At the PBE level, the SnGeSeTe(010) surface [No. 8] (8.4 Å film) shows a calculated electronic band gap of 0.51 eV. According to HSE06, a 2D slab of SnReS4 has a calculated electronic band gap of 0.00 eV. At the r²SCAN+rVV10 level, HfZrNbTe6 [No. 8] shows a calculated electronic band gap of 0.00 eV. According to BLYP, Ag4OF [No. 10] has a calculated electronic band gap of 0.00 eV. At the PBE level, the (110) surface of CdO [F-43m] (5.5 Å film) shows a calculated electronic band gap of 0.82 eV. In the lab, bulk CdO (Fm-3m) shows an optical gap of 2.3 eV. According to PBE, the PtPdGeSi(010) surface [No. 26] (6.2 Å film) has a calculated electronic band gap of 0.00 eV. According to WC, Ta4WC5 [No. 71] has a calculated electronic band gap of 0.00 eV. According to GLLB-SC, a 2D slab of BN [No. 187] (1 layer) has a calculated electronic band gap of 7.89 eV. When BN (P-6m2) is measured, the optical gap is 6.1 eV (film, 1 layer, 10 K, deep-UV reflectance and photoluminescence). At the HSE06@PBE level, the InCl(001) surface [No. 63] (6.7 Å film) shows a calculated electronic band gap of 2.70 eV. At the r²SCAN+D3(BJ) level, CsCd4As3 [No. 12] shows a calculated electronic band gap of 0.00 eV. According to HSE06, SnPbZrTiO6 [Imm2] has a calculated electronic band gap of 2.78 eV. According to PBE, the PtNiGeSi(110) surface [No. 99] (7.0 Å film) has a calculated electronic band gap of 0.00 eV. At the PBE level, the (100) surface of Fe2CoNi [I4/mmm] (5.5 Å film) shows a calculated electronic band gap of 0.00 eV. According to HSE06@PBE, a 2D slab of InGaSe2 [No. 160] (1 layer) has a calculated electronic band gap of 2.39 eV. At the PBE0@PBE level, a 2D slab of SnGeSe2 shows a calculated electronic band gap of 1.87 eV. According to HSEsol, the (11-20) surface of SnSi3 [R3m] (8.1 Å film, hydrogen-capped) has a calculated electronic band gap of 1.71 eV. At the PBE0@PBE level, the SnGeO4(100) surface [No. 113] (9.2 Å film) shows a calculated electronic band gap of 4.06 eV. At the WC level, a (110) surface slab of Li (about 11 Å thick, with Cd for the outermost Li) shows a calculated electronic band gap of 0.00 eV. At the r2SCAN level, the Ga3AlN3P(010) surface [No. 8] (8.3 Å film) shows a calculated electronic band gap of 1.63 eV. According to HSE06@PBE, the HfSiC2(11-20) surface [No. 160] (6.6 Å film) has a calculated electronic band gap of 1.57 eV. At the HSE06 level, BeZn2SSe2 [No. 156] shows a calculated electronic band gap of 3.08 eV. At the mBJ level, LiAgIn2S4 [No. 5] shows a calculated electronic band gap of 2.28 eV. At the vdW-DF-cx level, RbNa3Mg4F12 [No. 229] shows a calculated electronic band gap of 6.34 eV. At the PBE level, the InGaAl2O6(10-10) surface [No. 164] (5.5 Å film) shows a calculated electronic band gap of 1.75 eV. At the PBEsol+D3(BJ) level, a 2D slab of Ga2SeS [No. 160] (1 layer) shows a calculated electronic band gap of 2.16 eV. According to HSE06@PBE, the (111) surface of Li2O [Fm-3m] (21.4 Å film) has a calculated electronic band gap of 4.32 eV. As measured, bulk Li2O (Fm-3m) has a band gap of 8.0 eV. According to rev-vdW-DF2, a sheet of GeSb2Se2Te2 [R3m] (2 layers) (remark: doubtful: the gap is so narrow that the bands may be crossed or inverted) has a calculated electronic band gap of 0.04 eV. According to HSE06+D3(BJ), the (11-20) surface of ZnHgSTe [P3m1] (6.5 Å film) has a calculated electronic band gap of 2.29 eV. According to HSE06@PBE, BaSrZr2O6 [No. 123] has a calculated electronic band gap of 5.12 eV. At the LDA level, the (010) surface of Ta2NbN3 [Ima2] (4.5 Å film) shows a calculated electronic band gap of 0.00 eV. According to BLYP, the ScAlN2(11-20) surface [No. 166] (6.1 Å film) has a calculated electronic band gap of 1.31 eV. According to HSE06@PBE, a 2D slab of 2H-MoTe2 [No. 194] (1 layer) has a calculated electronic band gap of 1.51 eV. In experiments on MoTe2 (P63/mmc), the optical gap is 1.19 eV (film, 1 layer, 2 K, photoluminescence).